Computed values

| formula | space group | system | theory | remark | result | experimental value |
|---|---|---|---|---|---|---|
| NbAu$_{2}$(10$\bar{1}$0) slab | P6/mmm | 12.0 Å film | r2SCAN+SOC | - | density of electronic states g(E) within roughly 0.2 eV on either side of the Fermi level 0.766 states/eV per atom | - |
| FeCo$_{4}$Ga$_{3}$ | R$\bar{3}$m | - | PBEsol+DMFT | - | max. long-lived d moment (PM state) 2.559 μB; largest instantaneous d-shell magnetic moment 2.765 μB | - |
| Au$_{4}$In$_{7}$Bi | P$\bar{4}$3m | Sb-on-Bi substitution (Sb$_\text{Bi}$), 1 in 4 | r²SCAN | doubtful | density of electronic states g(E) within roughly 0.4 eV on either side of the Fermi level 0.290 states/eV per atom | - |
| Zr$_{2}$Ag$_{2}$Si$_{3}$Ge | P$\bar{4}$m2 | - | r²SCAN | - | atomic volume 17 Å³ per atom | - |
| AlBN2 | R3m | neutral Al vacancy, 64-atom cell | r²SCAN | - | avg. 1NN radial relaxation around the defect (+ outward, − inward) 0.029 angstrom; largest host-atom relaxation distance 0.165 angstrom | - |
| LaNi$_{2}$Ga | - | slab model of the (10$\bar{1}$0) surface, about 11 Å thick (on the ordered crystal's own axes), with Ce for the outermost La | r²SCAN | - | calculated bandgap 0.0 eV | - |
| Na6LaLuAs4 | C2/m | - | PBEsol+D3(BJ) | doubtful | CBM effective mass 0.15 m₀ | - |
| Ba$_{2}$CaS$_{3}$ | P$\bar{3}$m1 | Sb-on-S substitution (Sb$_\text{S}$) (next to 3 Ba and 3 Ca), 1 in 12 | DFT-LDA | - | total spin magnetic moment of the cell 0.998 μB; largest local spin magnetic moment μ$_{spin}$ 0.521 μB | - |
| Al$_{3}$As$_{2}$Sb(100) slab | Pmn2$_{1}$ | 12.4 Å film | HSE | - | calculated bandgap 1.5 eV | - |
| Na$_{3}$Pt$_{10}$Si$_{5}$ | R32 | - | r2SCAN+SOC | - | density of electronic states g(E) within roughly 0.4 eV on either side of the Fermi level 0.330 states/eV per atom | - |
| KTlHgSnTe4 | I222 | - | r²SCAN | - | average nearest-neighbor distance around K (CN = 10) 3.678 angstrom | - |
| TiTaSn | - | (001) film, about 7 Å thick | vdW-DF2 | - | electron work function 4.3 eV | - |
| CsCdBiBr$_{6}$(11$\bar{2}$0) slab | P312 | 10.9 Å film | r²SCAN | - | calculated bandgap 3.3 eV | - |
| BiSb$_{3}$Te$_{3}$ | C2/m | S-on-Te substitution (S$_\text{Te}$) (next to 3 Sb), 1 in 18 | HSE06+D3(BJ) | - | calculated ε(lowest unoccupied) − ε(highest occupied) 0.182 eV | - |
| KCuTe(11$\bar{2}$0) slab | P6$_{3}$/mmc | 6.6 Å film | HSE | - | calculated bandgap 2.6 eV | - |
| stishovite (silicon dioxide) | P4$_{2}$/mnm | Se-on-Si substitution (Se$_\text{Si}$), 25% Se | HSE | - | calculated maximum bandgap in the neighbourhood of the Fermi energy 3.198 eV; calculated ε(lowest unoccupied) − ε(highest occupied) 3.198 eV | undoped SiO2 (P42/mnm): optical gap 8.75 eV (single crystal, 290 K, optical absorption threshold) |
| KScO2 | P63/mmc | P substituting for O, 1 in 16 | HSE | - | calculated maximum bandgap in the neighbourhood of the Fermi energy 2.513 eV; calculated ε(lowest unoccupied) − ε(highest occupied) 0.000 eV; total spin magnetic moment of the cell 1 μB; largest local spin magnetic moment μ$_{spin}$ 0.461 μB | - |
| RuIr$_{5}$Ga$_{4}$(110) slab | P4/mmm | 8.0 Å film | r²SCAN | - | density of electronic states g(E) within roughly 0.2 eV on either side of the Fermi level 0.575 states/eV per atom | - |
| HfZr$_{3}$Ti$_{4}$N$_{8}$ | R3m | vanadium-on-Ti substitution (site 3 of 4), 25% V | r2SCAN+D3(BJ)-ATM+SOC | - | density of electronic states g(E) within roughly 0.4 eV on either side of the Fermi level 0.442 states/eV per atom | - |
| trilithium niobate(010) slab | Pmn2$_{1}$ | 11.2 Å film | DFT-LDA | - | IP 6.7 eV | - |
| AuSnSb | P2$_{1}$3 | - | GGA-PBEsol | without LO-TO splitting | ω$_{max}$(Γ) 163 1/cm | - |
| La3GaSi | P21/m | (100) surface, 13.7 Å film | BLYP | - | electron work function 3.2 eV | - |
| A15 Ti$_{3}$Pt | - | Mg-on-Pt substitution (Mg$_\text{Pt}$), 1 in 8 | HSE | - | density of electronic states g(E) within roughly 0.4 eV on either side of the Fermi level 0.818 states/eV per atom | - |
| Sr8AuP5 | I-4 | neutral Sr vacancy (site 1 of 2), 28-atom cell | r²SCAN | doubtful | largest local spin magnetic moment μ$_{spin}$ 0.468 μB | - |